- CsCdInTe3 in C2/c: rVV10 calculated direct gap Eg^dir 1.01 eV; vs expt.: band gap = 1.78 eV (direct)
- EuGa2Se4 in Fddd, #70: rVV10 cell volume per atom 26.9 Å³ per atom; vs expt.: volume = 26.18 Å³/atom (diffraction)
- ErBiW2O9 in Pnma, #62: PBE+U cell volume per atom 14.0 Å³ per atom; vs expt.: volume = 13.79 Å³/atom (293 K, diffraction)
- caesium antimony bromide in P-3m1, #164: revPBE formation enthalpy -1.21 eV/atom
- KAg11V4O16 in Pbca, #61, on the r2SCAN structure: mBJ calculated energy band gap 1.97 eV
- NaI in Fm-3m: r2SCAN+D3 C33 40.8 GPa, C44 8.5 GPa, C66 8.5 GPa; vs expt.: C44 = 7.42 GPa (NaCl type, single crystal, 298 K)
- Hg3AsS4Cl in P63mc, on the r2SCAN structure: DD-r2SCANH with spin-orbit coupling calculated energy band gap 2.62 eV; vs expt.: band gap = 2.41 eV (optical absorption)
- pyrite-type NiS2 in Pa-3: LAK cell volume per atom 16.6 Å³ per atom; vs expt.: volume = 15.24 Å³/atom (135 K, diffraction)
- Ba2SmInSe5 in Cmc21, #36: MS2 cell volume per atom 30.4 Å³ per atom; vs expt.: volume = 29.67 Å³/atom (153 K, diffraction)
- TaNi3 in P21/m, #11: PBE+D3 spin contribution to the Ni magnetic moment 0.00 μ_B
- cadmium thiochromite thiospinel: B3LYP cell volume per atom 20.2 Å³ per atom; vs expt.: volume = 19.05 Å³/atom (diffraction)
- Li2Pd3B in P4332, #212: r2SCAN+D3 lattice parameter a 6.726 Å; vs expt.: a = 6.7 Å (polycrystal, electron diffraction)